zinc-blende GaAs (F-43m), (110) surface, 18.1 Å film
functional: HSE06@PBE
calculated bandgap energy: 1.4 eV
experimental value: bulk GaAs (sphalerite, F-43m): band gap = 1.42 eV (298 K)

Pb5SSe2Te2 (No. 160), (010) surface, 8.8-Å-thick slab
functional: HSE03
calculated bandgap energy: 1.4 eV

elemental tin (Sn) (No. 194), (0001) surface, hydrogen-terminated film, 3.8 Å thick
functional: DFT-PBE
calculated bandgap energy: 0.5 eV
experimental value: bulk Sn (Fd-3m): band gap = 0 eV (at an unstated temperature)

MgHf2O5 (No. 63), (010) surface, 10.3-Å-thick slab
functional: HSEsol
calculated bandgap energy: 5.1 eV

NbWC2 (P4/mmm)
functional: PW91
calculated bandgap energy: 0.0 eV

InGaO3 (R32)
functional: RPBE+D3
calculated bandgap energy: 1.5 eV
experimental value: InGaO3 (β-Ga2O3 type, C2/m): band gap = 3.3 eV (approximate)

Ni2SSe (No. 187), (11-20) surface, 3.6-Å-thick slab
functional: DFT-PBE
calculated bandgap energy: 0.0 eV

yttrium monoaluminate (YAlO3) (No. 167), (11-20) surface, 5.3-Å-thick slab
functional: DFT-PBE
calculated bandgap energy: 3.9 eV

RuNiSi4 (No. 166), (11-20) surface, 3.9-Å-thick slab
functional: DFT-PBEsol
calculated bandgap energy: 0.0 eV

yttrium trichloride (YCl3) (No. 12)
functional: PBE+D3(BJ)
calculated bandgap energy: 4.5 eV

Ga3AlO6 (No. 146)
functional: GW (G0W0@PBE)
calculated bandgap energy: 5.7 eV
experimental value: Al0.5Ga1.5O3 (alloy, monoclinic beta, C2/m): band gap = 5.15 eV (film, XPS energy loss onset)

In3PAsSb (No. 44)
functional: DFT-HSE06
calculated bandgap energy: 0.4 eV

Al5PAs4 (No. 119), (100) surface, 8.0-Å-thick slab
functional: DFT-HSE06
calculated bandgap energy: 1.8 eV

TaMoSe4 (No. 12), 2D slab, N = 2 layers
functional: PBE+D3(BJ)
calculated bandgap energy: 0.0 eV

AlIn3 (No. 221)
functional: DFT (LDA)
calculated bandgap energy: 0.0 eV

B2 PdAl
functional: DFT-PBE
calculated bandgap energy: 0.0 eV

θ-aluminum(III) oxide
functional: DFT-PBE
calculated bandgap energy: 4.4 eV
experimental value: band gap = 7.4 eV (θ)

FeCoPtNi (P4mm), (110) surface, 5.5 Å film
functional: DFT-PBE
calculated bandgap energy: 0.0 eV

In2GaSb2As (Cm)
functional: HSEsol
remark: doubtful: the step to a band edge, which was taken from another method's bands, may not hold here
calculated bandgap energy: 0.0 eV

aluminum orthotantalate (AlTaO4) (No. 12), (100) surface, 5.8-Å-thick slab
functional: DFT-PBEsol
calculated bandgap energy: 4.4 eV

YScTa2O8 (No. 5)
functional: DFT (LDA)
calculated bandgap energy: 3.7 eV

sodium nitrite (NaNO2) (No. 44), (010) surface, 13.5-Å-thick slab
functional: DFT-r2SCAN
calculated bandgap energy: 2.3 eV
experimental value: bulk NaNO2 (Imm2): optical gap = 3.22 eV (77 K, optical absorption onset)

AgNiIn (No. 107), (100) surface, 9.4-Å-thick slab
functional: RPBE
calculated bandgap energy: 0.0 eV

SnGeS4 (No. 10), 2D slab, 1-layer slab
functional: PBE0@PBE
calculated bandgap energy: 2.5 eV

HgMg2SeTe2 (Imm2), (100) surface, 4.5 Å film
functional: GLLB-SC
calculated bandgap energy: 3.1 eV

Sc2AlGaO6 (No. 8)
functional: r2SCAN0
calculated bandgap energy: 6.9 eV

SnSiO4 (P21/c), (010) surface, 6.8 Å film
functional: GLLB-SC
calculated bandgap energy: 4.5 eV

silver tetrachloroaluminate (AgAlCl4) (No. 12)
functional: HSE06@PBE
calculated bandgap energy: 4.5 eV

PtNiSi2, (010) slab, roughly 12 angstroms thick, using the ordered phase's crystallographic axes, outermost platinum atoms replaced by palladium
functional: DFT-PBE
calculated bandgap energy: 0.0 eV

InGa2Sb2As (P3m1)
functional: DFT-PBEsol
calculated bandgap energy: 0.0 eV

AgBiO2 (C2/m), (010) surface, 8.8 Å film
functional: DFT-HSE06
calculated bandgap energy: 2.1 eV

In3AlN4 (No. 156)
functional: HSE06@PBE
calculated bandgap energy: 1.2 eV